Computed values

Ag2 Ca1 Se2 (P-3m1) / AK13 / one-third of the trace of the high-frequency dielectric tensor 6.212 / polarization-averaged long-wavelength refractive index 2.492
Ba2Sr2Ti2Te3Se5 (P1) / PBEsol / G_H 11.06 GPa / Hill Young's modulus E_H 28.84 GPa / Γ-point frequency of the computational cell's topmost phonon branch 366.2 1/cm / Voigt-Reuss-Hill Poisson ratio ν_VRH 0.304 / longitudinal wave velocity of the polycrystalline aggregate 2.816 km s⁻¹ / aggregate shear-wave velocity V_S 1.495 km s⁻¹
Cd4 S1 Se2 Te1 (R3m), +2% (10-10) biaxial strain / Stillinger-Weber (force field) / strain-induced change in total energy 6.895 meV/atom / average of the two in-plane principal stresses (tension taken as positive) 1.910 GPa
KIn2TaSe4 (I-42m) / r²SCAN+D3(BJ) / electron band mass 1.00 m_e
Mo1 Se2 Te6 V3 (P3m1), constrained to the W3MoSe2Te6 lattice / PBEsol+DMFT / largest long-lived d-shell local moment in the paramagnetic state 0.748 Bohr magnetons / maximum instantaneous local moment of a d shell 2.001 Bohr magnetons / quasiparticle mass renormalization 1.715
Au1 Zn1 (R-3m), 4/4 superlattice / PBEsol / cell volume per atom 15.7 A^3/atom; vs measured: Au1 Zn1 (Pm-3m): volume 15.58 Å³/atom (diffraction)
Ba1 Mg3 Se4 (P6_3/mmc) / PBEsol (remark: without LO-TO splitting) / maximum zone-center phonon frequency (no LO-TO splitting) 302 1/cm
B4 Hf1 Y1 (P6/mmm) / r2SCAN (remark: doubtful: two programs disagree under PBEsol) / 300 K lattice-scattering resistivity along c 10.19 μΩ-cm
Ag1 In1 Sn2 (P4/mmm) / PET-OMat-S (machine-learned potential) / E_form 0.00 eV/atom
CoNiCuSn2 (P3m1), +2% biaxial strain in the (11-20) plane / r²SCAN-L / cell volume per atom 16.2 A^3/atom
In3GaN2Sb2 (C2/m) / LDA / theoretical band-gap energy 0.00 eV
ordered Hg0.5Zn0.5Se (R3m) / Stillinger-Weber (force field) / wavenumber of the lowest-lying optical phonon at the Brillouin zone centre (negative if imaginary) 34.90 1/cm